Simulation summary

We ran DFT-r2SCAN on Sc<sub>5</sub>AsO<sub>4</sub> in Immm and found that its Debye temperature from elastic wave velocities is 581.2 K. We ran DFT-r2SCAN on Ba<sub>4</sub>BiTe<sub>2</sub>I in I4/mmm and found that its Debye temperature from elastic wave velocities is 160.8 K. We ran PET-OMat-S (machine-learned potential) on Cu<sub>2</sub>SnSb in Amm2 and found that its Debye temperature from elastic wave velocities is 210.2 K. When Au3Ag4In2 in C2/m is calculated with DFT-r2SCAN, the Debye temperature from elastic wave velocities is 171.6 K. When yttrium hypocarbide in R-3m is calculated with HISS, the Debye temperature from elastic wave velocities is 359.0 K. We ran DFT-PBEsol on PdTeSe in Pmn2<sub>1</sub> and found that its Debye temperature from elastic wave velocities is 176.0 K. Experiment gives PdTeSe (alloy, CdI2-type 1T, Se/Te disordered, P-3m1) a Debye temperature of 213 K (calorimetric, specific heat). We ran DFT-r2SCAN on Ni<sub>2</sub>TaAl in P4/mmm and found that its Debye temperature from elastic wave velocities is 402.1 K. Experiment gives Ni2TaAl (Heusler, Fm-3m) a Debye temperature of 299 K. When HfWV<sub>2</sub>C<sub>4</sub> in C2/m is calculated with DFT-r2SCAN, the Debye temperature from elastic wave velocities is 660.8 K. When Sr2PdAl in R3m is calculated with DFT-PBEsol, the Debye temperature from elastic wave velocities is 134.7 K. When ZrNb<sub>2</sub>C<sub>2</sub> in Immm is calculated with DFT-PBEsol, the Debye temperature from elastic wave velocities is 595.8 K. We ran SevenNet-0 (machine-learned potential) on CaAlF5 in Immm and found that its Debye temperature from elastic wave velocities is 502.4 K. We ran DFT-HSE06 on MoFeIr<sub>2</sub> in P4/mmm and found that its Debye temperature from elastic wave velocities is 515.3 K.